Calculated properties

crystal & space group & case & functional & remark & result & measured \\
\hline
Cu3Au-type ZrIr3(111) slab & - & 11.5 Å film & DFT (r2SCAN) & - & electronic density of states near the Fermi level (within about 0.2 eV) 0.925 states/eV per atom & - \\
α-Co & P63/mmc, hexagonal & - & DFT (LDA) & - & electronic density of states near the Fermi level (within about 0.2 eV) 0.889 states/eV per atom; Fermi velocity averaged over the Fermi surface 3.739 10⁵ m/s; near-E_F spin polarization -50.72 %; largest single-site spin moment (m_max) 1.535 μB & ordered moment 1.71 μB (powder, for Co) \\
PdAg2(100) slab & C2/m, monoclinic & 4.6 Å film & DFT-PBEsol & - & electronic density of states near the Fermi level (within about 0.2 eV) 0.423 states/eV per atom & - \\
SnCuO2 & P4mm & sheet, 2 layers & DFT (LDA) & doubtful & electronic density of states near the Fermi level (within about 0.2 eV) 0.331 states/eV per atom & - \\